DFT results

crystal; symmetry; case; functional; remark; result; experiment
diamond cubic Si; Fd-3m; -; GGA-PBEsol; -; computed direct band gap 2.527 eV; smallest direct gap = 3.4 eV (300 K)
Bi2Se3; Pnma; (010) in-plane biaxial strain of -1.5%; HSEsol; -; computed direct band gap 1.302 eV; unstrained Bi2Se3 (rhombohedral tetradymite, R-3m): band gap = 0.22 eV (10 K, luminescence)
MgZnSn2O6; Pm; +1.5% uniaxial strain along [010]; GGA-PBEsol; -; "a-axis length 7.001 Å; lattice constant b 3.468 Å; c lattice constant 9.764 Å; theoretical density 5.935 g/cc; average distance from each atom to its closest neighbor 2.036 Å; minimum first-shell coordination distance d_min of O 2.009 Å"; -
Ti2P4Te; P-6m2; -; PET-OMAD-S (machine-learned potential); -; "isotropic shear modulus μ (Hill approximation) 11.61 GPa; VRH Young's modulus 33.08 GPa; c11 101.0 GPa; c12 93.24 GPa; c13 17.08 GPa; c33 198.1 GPa"; -
TiTa2NbN4; P2/m; 3 GPa; r²SCAN; -; "maximum first-shell Ta–neighbour separation r_max 2.210 Å; volume change -0.904 %"; -
Ru2NS; Pmm2; -; GGA-PBEsol; doubtful: it includes the strain energy of another functional's geometry; ΔHf 0.29 eV atom⁻¹; -
PbVS3; Pm-3m; -; GGA-PBEsol; -; atomic volume 19.4 Å³/atom; -
CaPb2Zr3O9; Amm2; -; GGA-PBEsol; -; atomic volume 14.3 Å³/atom; -